Crystal	Symmetry	Theory	Result	expt.
WTiCoO6	P-31c	r2SCAN+U	energy above hull (E_hull) 79 meV per atom; calculated density 6.52 g cm⁻³	-
BiLiNa2Cl6	R3	r2SCAN+rVV10	conduction-band effective mass 2.60 m₀	-
Ga4Rh5Nb	P4/mmm	DFT (r2SCAN)	average QTAIM atomic volume of Nb 14.0 Å^3; average QTAIM atomic volume of Rh 16.5 Å^3; average QTAIM atomic volume of Ga 10.7 Å^3	-
GdZnGe	P63/mmc	DFT (r2SCAN)	number of 4s electrons per germanium atom in filled states 1.4; band center ε_4s − E_F of occupied Ge states -9.01 eV; number of 4p electrons per germanium atom in filled states 3.5; band center ε_4p − E_F of occupied Ge states -2.73 eV	-
Au4AgSr	F-43m	DFT (r2SCAN)	d_NN(Au–Au) 2.78 Å; d_NN(Ag–Au) 3.28 Å; d_NN(Sr–Au) 3.28 Å	-
LaPtSb	P63/mmc	r2SCAN+rVV10	Sb NQCC (absolute value) 193 MHz; max. NQR freq. (Sb) 58.0 MHz	-
C6H8ClNO3	P21/c	r2SCAN+rVV10	atomic volume 10.0 Å³ per atom	volume 10.65 Å³/atom (298 K, diffraction)
In2IrSc3	Cmmm	DFT (r2SCAN)	plasma energy 2.81 eV; rms Fermi velocity ⟨v_F²⟩^(1/2) 3.61 ×10⁵ m/s; resistivity–mean free path product (ρλ) 23.8 ×10⁻¹⁶ Ω m²; lowest free-carrier plasma energy 2.07 eV; maximum plasma energy ħω_p 3.31 eV; ρλ product along the best axis 17.2 ×10⁻¹⁶ Ω m²	-